DFT results

Task: estimate the DFT-PBEsol result for a (001) slab of MnP-type PtSi (t_film = 5.9 Å).
Answer: density of states within about 0.2 eV of the Fermi level 0.527 states/eV per atom

Task: estimate the DFT (r2SCAN) result for TcNi in No. 123 (remark: doubtful: the cell and its end members may not have kept one structure).
Answer: energy of mixing from Tc and Ni in the Fm-3m structure 17.46 meV/atom

Q: What does PET-OMat-S (machine-learned potential) give for Nb5W3C8 in No. 139?
A: The formation energy is -0.23 eV/atom.

Q: What does DFT-PBEsol give for neutral antisite titanium on the tungsten sublattice (Ti_W) in Ti2WSi6 in No. 21 (cell size N_atoms = 36)?
A: The density of states within about 0.4 eV of the Fermi level is 0.304 states/eV per atom.

Task: estimate the DFT (r2SCAN) result for ordered PdSi0.75Ge0.25 in No. 6.
Answer: density of states within about 0.4 eV of the Fermi level 0.245 states/eV per atom

Q: What does DFT-PBEsol give for a (110) slab of NiMg in No. 221 (t_film = 8.5 Å)?
A: The density of states within about 0.2 eV of the Fermi level is 0.498 states/eV per atom.

Q: What does DFT-PBE give for NiCuAl in No. 8?
A: The computed band gap is 0.00 eV.

Task: estimate the DFT-PBE result for lithium replacing magnesium (Li_Mg) (site 2 of 3) in ordered Mg0.5Cd0.5 in No. 156 (Li doping level: 8.33%).
Answer: density of states within about 0.4 eV of the Fermi level 0.370 states/eV per atom

Task: estimate the DFT-PBEsol result for the (001) surface of HfGe2 in Cmcm (5.6 Å film).
Answer: surface energy 1.53 J/m2

Q: What does DFT-PBEsol give for Zr2TaWC4 in P-1?
A: The computed band gap is 0.00 eV.

Task: estimate the LDA (VWN) result for 1T-HfSe2 in P-3m1 (remark: doubtful: the gap is so narrow that the bands may be crossed or inverted).
Answer: computed smallest direct gap 1.240 eV
When it is measured, the smallest direct gap is 2.02 eV (1T, reflectivity).

Task: estimate the PBE+D3(BJ) result for HfSnSSe3 in No. 156.
Answer: lattice constant a 3.743 Å and lattice constant c 12.06 Å